{"compound": "cubic dipotassium telluride (K2Te)", "space_group": "Fm-3m, no. 225", "method": "GGA-PBEsol", "isotropic shear modulus μ (Hill approximation) [GPa]": 6.98, "Young's modulus E in the Hill approximation [GPa]": 18.08, "elastic constant C11 [GPa]": 24.59, "elastic constant C12 [GPa]": 9.91, "elastic constant C44 [GPa]": 6.74}
{"compound": "hexagonal lanthanum oxysulphide", "space_group": "P-3m1, no. 164", "method": "GGA-PBEsol", "bulk elastic modulus [GPa]": 108}
{"compound": "tetragonal Cu3AsS4", "method": "PET-MAD-S 1.6 (machine-learned potential)", "V/N [Å³ per atom]": 18.2, "experimental value": "Cu3AsS4 (Pmn21): volume = 18.27 Å³/atom (diffraction)"}
{"compound": "tetragonal ZnBeS2", "space_group": "P-4m2, no. 115", "system": "+0.5% uniaxial strain parallel to [100]", "method": "r²SCAN", "harmonic mean of the directional hole effective masses [m_e]": 0.462, "E(ε) − E(0) [meV atom⁻¹]": 0.149, "axial stress under uniaxial loading (tensile positive) [GPa]": 0.634}
{"compound": "trigonal Al2GaNP2", "space_group": "P3m1, no. 156", "method": "PBE0", "calculated bandgap energy [eV]": 1.60}
{"compound": "galena (lead monosulfide)", "space_group": "Fm-3m, no. 225", "system": "+3.6% (001) biaxial strain", "method": "r²SCAN", "mass per unit volume [g/cc]": 7.005, "nearest-neighbor distance averaged over all atoms [angstrom]": 2.961, "d_min(S–first shell) [angstrom]": 2.961, "maximum distance from S to its first-shell neighbors [angstrom]": 3.095, "εzz (z normal to the (001) plane) [%]": -0.896, "experimental value": "unstrained PbS (Fm-3m): density = 7.5 g/cm³ (300 K)"}
{"compound": "rhombohedral ordered Ge0.5Si0.5C", "space_group": "R3m, no. 160", "system": "+1% (0001) biaxial strain", "method": "GFN1-xTB (tight binding)", "V/N [Å³ per atom]": 12.4}
{"compound": "cubic AlB3N4", "space_group": "P-43m, no. 215", "system": "applied [110]–[001] shear of +1.12%", "method": "MACE-MPA-0 (machine-learned potential)", "E(ε) − E(0) [meV atom⁻¹]": 0.714, "shearing stress (τ) [GPa]": 2.895}
{"compound": "hexagonal CuZn", "space_group": "P63/mmc, no. 194", "method": "LDA", "calculated bandgap energy [eV]": 0.00, "experimental value": "CuZn (Pm-3m): band gap = 0 eV (metallic, no gap)"}
{"compound": "rock-salt TaC", "space_group": "Fm-3m", "method": "GGA-PBE", "bulk elastic modulus [GPa]": 327, "experimental value": "bulk modulus = 330 GPa (298 K, isothermal)"}
{"compound": "zinc-blende copper monochloride", "space_group": "F-43m, no. 216", "method": "GGA-PBEsol", "elastic constant C44 [GPa]": 15.09, "Poisson's ratio (Hill)": 0.422, "longitudinal wave speed cL in a polycrystal [km s⁻¹]": 4.180, "vt (polycrystal) [km s⁻¹]": 1.531, "Debye temperature from elastic constants [K]": 195.8, "experimental value": "C44 = 15.7 GPa (cubic ZnS structure), Poisson's ratio = 0.396 (zincblende, Hill average from single-crystal stiffnesses, ultrasonic pulse), longitudinal speed of sound = 3.512 km/s (zincblende, Hill average from single-crystal stiffnesses, ultrasonic pulse), transverse speed of sound = 1.456 km/s (zincblende, Hill average from single-crystal stiffnesses, ultrasonic pulse), Debye temperature = 179 K"}
{"compound": "trigonal Sn2CuPd", "space_group": "P-3m1, no. 164", "method": "r²SCAN", "bulk elastic modulus [GPa]": 102}